Simulation summary

[PET-MAD-S 1.6 (machine-learned potential)] Ni3AgSb2Bi [No. 8], uniaxially strained by +1.5% along [001], zero transverse strain: strain energy = 1.838 meV atom⁻¹, tension-positive uniaxial stress = 2.191 GPa
[r²SCAN] Au2B [No. 58], at 4 GPa: unit cell dimension a = 4.996 angstrom, lattice parameter b = 4.998 angstrom, unit cell dimension c = 3.635 angstrom, crystallographic density D_x = 14.81 g cm⁻³, average nearest-neighbour interatomic distance = 2.146 angstrom, mean bond length between the Au site and its 3 nearest neighbours = 2.240 angstrom
[r²SCAN] MgCu2SiSe4 [No. 31], [010] axis strained uniaxially by +1%: effective mass of electrons = 0.17 m_0
[PBEsol] Na4NiO4 [C2/m]: DOS within ~0.2 eV of E_F = 0.828 states/eV per atom, spin polarization ratio near the Fermi energy = -99.13 %, largest on-site spin moment = 0.811 μB
[LDA] HBr phase III [Cmc21]: calculated E_g^dir = 4.395 eV
[PBEsol] MgZrPd2 [Fm-3m]: bulk modulus B_0 = 135 GPa
[PBEsol] ordered In0.5Ga0.5Te [No. 140]: modulus of rigidity (Hill average) = 18.36 GPa, E_VRH = 45.40 GPa, elastic tensor component C11 = 43.69 GPa, elastic tensor component C12 = 13.15 GPa, elastic tensor component C13 = 21.23 GPa, elastic tensor component C33 = 71.07 GPa
[PBEsol] UCu2P2 [No. 164], +0.75% (10-10) biaxial strain (remark: doubtful): DOS within ~0.2 eV of E_F = 0.864 states/eV per atom, largest on-site spin moment = 1.725 μB, strain energy = 1.390 meV atom⁻¹ [measured: unstrained UCu2P2 (P-3m1): ordered moment = 2 μB (for U)]
[r²SCAN] NiSeS [No. 198]: unit cell dimension a = 5.764 angstrom, crystallographic density D_x = 5.886 g cm⁻³, average nearest-neighbour interatomic distance = 2.293 angstrom
[RS-DDH] cesium hexafluoroaurate(V) [No. 148]: calculated E_g^dir = 7.310 eV
[PBEsol] LuSiO [No. 166]: S-wave velocity of the polycrystalline material = 3.079 km s⁻¹, elastic-constant Debye temperature T_D = 403.9 K
[r2SCAN+rVV10] GeTe5 [No. 63]: volume per atom = 34 Å³/atom
[EV93] NaIn2Br3 [No. 12], C2 ordered phase, 50% dissimilar pairs: effective mass of electrons = 0.47 m_0
[PBEsol] BaSrSbI [No. 160] (remark: doubtful): average ε_∞ = 7.008, long-wavelength index of refraction (isotropic average) = 2.647
[r²SCAN] NiCo3Ge3Si [R3], -2.4% biaxial strain in the (10-10) plane: volume per atom = 11 Å³/atom
[r²SCAN] Ru5Rh3 [No. 229], using the Ru5Co3 cell parameters: DOS within ~0.2 eV of E_F = 1.337 states/eV per atom, spin polarization ratio near the Fermi energy = -12.50 %, largest on-site spin moment = 1.269 μB